First-principles data

1. KBS2O8 [P-4]: r2SCAN computed band-gap energy 6.5 eV
2. Zr$_{2}$IBr$_{3}$ [Pm, no. 6]: r2SCAN+rVV10 computed band-gap energy 0.0 eV
3. ScAsTe [P4/nmm, no. 129]: PBE computed band-gap energy 0.0 eV
4. RhTeI [C2/m, no. 12]: HSE06 computed band-gap energy 1.0 eV
5. Cs$_{2}$Tl$_{7}$F$_{9}$ [P3, no. 143]: HSE06 computed band-gap energy 4.3 eV
6. Ca$_{2}$MgP$_{2}$ [Cmc2$_{1}$, no. 36]: HSE06 computed band-gap energy 2.1 eV
7. LiEuBr$_{3}$ [Pnma, no. 62]: r2SCAN computed band-gap energy 1.9 eV
8. BiCuOTe [P4/nmm, no. 129]: HSE06 computed band-gap energy 0.4 eV [experiment: band gap = 0.4 eV (optical measurement)]
9. LiAgPS$_{3}$ [P$\bar{3}$1m, no. 162]: HSE06 computed band-gap energy 2.2 eV
10. RbFeO2 [Ima2]: r2SCAN+U computed band-gap energy 3.7 eV
11. NaHPO$_{3}$F [Cc, no. 9]: r2SCAN+rVV10 computed band-gap energy 6.0 eV
12. BiF$_{3}$ [R$\bar{3}$, no. 148]: DD-r2SCANH with spin-orbit coupling computed band-gap energy 8.3 eV
13. CuAlS$_{2}$ [P$\bar{4}$m2, no. 115]: DD-r2SCANH with spin-orbit coupling computed band-gap energy 3.2 eV [experiment: CuAlS2 (chalcopyrite, I-42d): band gap = 3.5 eV (direct)]
14. KLiP$_{2}$O$_{6}$ [P2$_{1}$, no. 4]: HSE06 computed band-gap energy 7.3 eV
15. double perovskite La$_{2}$FeCrO$_{6}$ [R$\bar{3}$, no. 148]: r2SCAN+rVV10 computed band-gap energy 1.2 eV
16. RbKMgF$_{4}$ [I4mm, no. 107]: PBE0 computed band-gap energy 9.3 eV